PBEsol predicts that an orthorhombic LaYIrGa(010) slab (Amm2, #38) (film thickness 10.4 Å) has an E_surf of 1.07 J/m^2.
evGW0@r²SCAN predicts that As at the Cu position (AsCu) in wurtzite-stannite copper zinc silicon selenide (substituted fraction x = 1/8) has a calculated maximum bandgap in the neighbourhood of the Fermi energy of 1.387 eV and a calculated ε(lowest unoccupied) − ε(highest occupied) of 1.387 eV. In experiments on undoped Cu2ZnSiSe4 (wurtz-stannite, Pmn21), the band gap is 2.2 eV (300 K, indirect).
HSE06 predicts that a tetragonal Pt2Au(110) slab (I4/mmm, #139) (film thickness 9.9 Å) has a density of states N(E) averaged over approximately E_F ± 0.2 eV of 0.765 states/eV per atom.
PET-OMat-S (machine-learned potential) gives Zr substituting for Ti (site 2 of 2) in Ti3NbGe8 (C222) (1 in 6) a ΔE_sub of -0.31 eV.
r2SCAN predicts that In at the Cd position (InCd) in tetragonal Ba2Cd (I4/mmm, #139) (substituted fraction x = 1/9) has a ΔE_sub of -0.49 eV.
HSE06 gives B at the Si position (BSi) (site 1 of 2) in δ′-strontium metasilicate (P21/c, #14) (substituted fraction x = 1/8) a calculated maximum bandgap in the neighbourhood of the Fermi energy of 3.716 eV, a calculated ε(lowest unoccupied) − ε(highest occupied) of 2.668 eV, a total spin moment per cell of 1 Bohr magnetons and a largest atomic spin magnetic moment of 0.386 Bohr magnetons.
r2SCAN predicts that X2-yttrium orthosilicate (C2/c, #15) has an E_form of -3.71 eV/atom. Experimentally, it has a formation enthalpy of -2868 kJ/mol (high-temperature drop solution calorimetry).
SevenNet-l3i5 (machine-learned potential) predicts that rhombohedral V3PO7 (R3m, #160) has a lowest optical phonon frequency at Γ (imaginary shown as negative) of -66.77 cm-1.
HSEsol predicts that a (001) film of CrAl12 (about 8 Å thick) (remark: doubtful) has a density of states N(E) averaged over approximately E_F ± 0.2 eV of 0.311 states/eV per atom.
HSE06 gives a monoclinic BaAuBiSe3(001) slab (P21/m, #11) (film thickness 9.1 Å) (remark: doubtful: it includes the strain energy of another functional's geometry) an E_surf of 0.24 J/m^2.
DD-RSH-CAM gives W at the Cu position (WCu) in delafossite YCuO2 (R-3m, #166) (substituted fraction x = 1/13) a calculated ε(lowest unoccupied) − ε(highest occupied) of 2.541 eV, a total spin moment per cell of 1 Bohr magnetons and a largest atomic spin magnetic moment of 0.703 Bohr magnetons.
PBEsol+DMFT gives P at the As position (PAs) (site 2 of 3) in tetragonal La2MnCo3As4 (P-4m2, #115) (substituted fraction x = 1/16) (remark: not the ground state) a max. long-lived d moment (PM state) of 3.489 Bohr magnetons and a largest unscreened (instantaneous) d-shell local moment of 3.646 Bohr magnetons.
r2SCAN gives a neutral Sb-on-Ga antisite (site 1 of 2) in InGaSb2 (R3m) (32-atom cell) a density of states N(E) averaged over approximately E_F ± 0.4 eV of 0.140 states/eV per atom.
r²SCAN+rVV10 gives a neutral Cu-on-Se antisite (CuSe) (4-fold site) in orthorhombic CsCuZrSe3 (Cmcm, #63) (36 atoms per supercell, pure elements as reference) a formation energy E_f of 4.04 eV.
HSE06 predicts that In substituting for Ag in AgGaTe2 (I-42d) (1 in 8) has a calculated maximum bandgap in the neighbourhood of the Fermi energy of 0.610 eV and a calculated ε(lowest unoccupied) − ε(highest occupied) of 0.000 eV. As measured, undoped AgGaTe2 (chalcopyrite, I-42d) has a band gap of 1.31 eV (300 K, direct).
PET-OMAD-S (machine-learned potential) gives the (001) surface of WSTe (F-43m) (10.2 Å film) an E_surf of 0.63 J/m^2.
rVV10 gives a two-dimensional (2D) nanosheet of monoclinic W2Mo3Se10 (Cm, #8) (2L) (remark: doubtful) an electron effective mass m* of 1.58 mₑ.
SCAN+rVV10 predicts that tetragonal Sc2O (I41/amd, #141) has a density of states N(E) averaged over approximately E_F ± 0.2 eV of 0.575 states/eV per atom.
r2SCAN predicts that Cu at the Zn position (CuZn) in orthorhombic CdZn2S2Te (Imm2, #44) (x_Cu = 25%) (remark: doubtful) has a total spin moment per cell of 0.166 Bohr magnetons and a largest atomic spin magnetic moment of 0.037 Bohr magnetons.
LDA gives the neutral Zr self-interstitial (Zr_i) in trigonal Sc3Zr3MnAs2 (P31m, #157) (27 atoms per supercell, pure elements as reference) (remark: doubtful: it includes the strain energy of another functional's geometry) a formation energy E_f of 2.57 eV.
r2SCAN gives an orthorhombic Hf3NiGe2(100) slab (Pnma, #62) (film thickness 5.3 Å) an E_surf of 1.97 J/m^2.
M06-SX gives Sn at the Si position (SnSi) in trigonal AlSiCN (P3m1, #156) (substituted fraction x = 1/18) a calculated maximum bandgap in the neighbourhood of the Fermi energy of 4.386 eV and a calculated ε(lowest unoccupied) − ε(highest occupied) of 4.386 eV.
LDA gives the (100) surface of In3Ga2As5 (C2) (18.7 Å film) a conduction band minimum below the vacuum level of 3.95 eV.
PBEsol gives cubic Cr4AlTe8 (F-43m, #216) a bulk modulus B_0 of 40 GPa.
HSE06 predicts that a neutral S vacancy (next to 1 Ta and 2 W) in a sheet of TaW2SnS8 (36-atom cell, from the pure elements) (remark: doubtful: it includes the strain energy of another functional's geometry) has a formation energy E_f of 3.16 eV.
LDA predicts that a hexagonal Mg3ZnAl3Ge2(10-10) slab (P-62m, #189) (film thickness 11.7 Å) (remark: doubtful) has a density of states N(E) averaged over approximately E_F ± 0.2 eV of 0.278 states/eV per atom.
PBEsol gives S substituting for Se (next to 4 Rh) in MnRh5Se8 (I-4m2) (1 in 16) a ΔE_sub of -0.19 eV.
r2SCAN predicts that tetragonal Hf3Si (I-4, #82) has a cell volume per atom of 19.8 Å³/atom.
r2SCAN predicts that tetragonal K2SrCdBi2 (P-4m2, #115) has a G_Hill of 10.50 GPa, a Young's modulus E in the Hill approximation of 26.66 GPa, an excess enthalpy over a mechanical mixture of P4/nmm KSrBi and P4/nmm KCdBi of -28.60 meV per atom, a ν_H of 0.270, a longitudinal acoustic velocity (polycrystalline average) of 2.586 km s⁻¹ and a transverse wave speed c_T in a polycrystalline solid of 1.452 km s⁻¹.
TASK predicts that the (100) surface of MgZn2S2Te (Imm2) (4.0 Å film) has a conduction band minimum below the vacuum level of 2.09 eV.
HSE06 gives a neutral Au vacancy (9-fold site) in SrMg6Au4 (P-6m2) (33-atom cell) a density of states N(E) averaged over approximately E_F ± 0.4 eV of 0.372 states/eV per atom.
BEEF-vdW gives As at the O position (AsO) (site 3 of 3) in triclinic La3SnO3 (P-1, #2) (substituted fraction x = 1/12) (remark: doubtful: it includes the strain energy of another functional's geometry) a ΔE_sub of 4.55 eV.